Formula  Space group  Case  Method  Average volume per atom [Å3/atom]  expt.
cubic xenon  Im-3m  -  LDA  50.4  -
FeSbO4  I41md  -1.2% biaxial strain in the (001) plane  HSE06  10.8  -
tetragonal ordered ReAl$_{0.5}$Ga$_{0.5}$Si  I-4m2  -  r2SCAN  13.6  -
trigonal MnFe$_{2}$Co$_{4}$Pd$_{2}$  P3m1  -  PET-OMat-S (machine-learned potential)  12.4  -
HfNi3Si4  Pm  -4.5% biaxial strain in the (010) plane  PET-OMat-S (machine-learned potential)  13.4  -
cubic YAgCuIn  F-43m  -  WC  19.0  -
H8P2ClF  F-43m  -  HSE06  11.3  -
orthorhombic MnPt$_{4}$Cd$_{3}$  Pmmm  -  PBEsol  16.1  -
monoclinic silicon(IV) sulfide  C2/c  -  PBEsol  21.3  SiS2 (I-42d): volume = 21.34 Å³/atom (diffraction)
orthorhombic ordered ZnSn$_{0.5}$Ge$_{0.5}$As$_{2}$  Fmm2  -  PET-OMat-S (machine-learned potential)  24.9  -
tetragonal Li$_{2}$MgSnS$_{4}$  I-4  -  PBEsol  22.1  -
triclinic ordered BaAu$_{2}$SnSe$_{0.5}$S$_{2.5}$Te  P1  -  PBEsol  27.8  -